DFT results

According to HSE06, Fe2O(PO4) (C2/c, no. 15) has a highest magnetic moment on any atom of 3.96 μB, a saturation magnetisation μ_0M_s of 0.00 T and a min(E_non-FM) − EFM of -55 meV per magnetic atom. When Fe2O(PO4) (Pnma) is measured, the ordered moment is 4.22 μB (for Fe, the larger of two iron sites, at 12.1 K). According to r2SCAN, the (112) surface of DyMo2Fe10 (Immm, no. 71) has a γ_surf of 2.41 J/m². At the a test of r²SCAN's magnetic order (no splitting calculated) level, NaRuSiO5 (C2/c, no. 15) shows a HSE06-calculated average altermagnetic (AM) splitting of opposite-spin bands of 0.000 eV. At the r2SCAN level, TaMoFe4Al2 (P4/mmm, no. 123) shows a highest magnetic moment on any atom of 1.93 μB, a saturation magnetisation μ_0M_s of 0.00 T, a modulus of the electron spin polarization P(EF) of 0.00 % and a min(E_non-FM) − EFM of -136 meV per magnetic atom. At the r²SCAN+U level, Mg6Ni4Mn5O20 (C2, no. 5) shows a modulus of rigidity (G) of 90 GPa and a modulus of elasticity in tension of 223 GPa. At the r2SCAN level, AgCu3Ni2Ge2S8 (P2, no. 3) shows a calculated E_gap of 0.00 eV. At the r2SCAN level, LaY2GaO6 (Pmmm, no. 47) shows a ρ_calc of 5.46 g cm⁻³, a ΔE vs. competing phases of 237 meV atom⁻¹ and a cohesive energy of 6.40 eV per atom. According to r2SCAN, Li6MnN4 (P-43m, no. 215) has a magnetic moment of 0.09 μB per atom. According to HSE06, KTaO2 (P63/mmc) has a calculated lowest direct bandgap of 2.04 eV and a calculated band gap including spin-orbit coupling of 2.03 eV. According to r²SCAN linear response, AgFe5O8 (P4332, no. 212) has a linear-response Curie–Weiss temperature ΘCW of -1167 K, a linear-response mean-field estimate of the Curie point of 1219 K and a spin-wave stiffness D from linear response of 1184 meV Å². According to r2SCAN, NiPd2Cu (Fm-3m, no. 225) has a ρ_calc of 10.62 g cm⁻³, a ΔE vs. competing phases of 45 meV atom⁻¹, a cohesive energy of 4.21 eV per atom and a DOS at EF of 0.91 per eV per atom. At the r2SCAN level, Ca2Fe3IrGe4 (P1, no. 1) shows a ρ_calc of 7.00 g cm⁻³, a ΔE vs. competing phases of 43 meV atom⁻¹, a cohesive energy of 4.49 eV per atom and a DOS at EF of 0.45 per eV per atom. At the r²SCANh level, LiRhS2 (Fd-3m, no. 227) (remark: the crystal is unstable) shows a ΔE_rxn for hydrolytic decomposition yielding H2S of -0.12 eV per H₂O. At the r²SCAN+U level, KFe3Mo2O11 (P321, no. 150) shows a ΔHf of -1.77 eV per atom. According to r2SCAN, the (101) surface of VRhGe (Pnma, no. 62) has a γ_surf of 1.85 J/m². According to r2SCAN, TiSi (Cmcm) has a volume of 14.8 Å³/atom.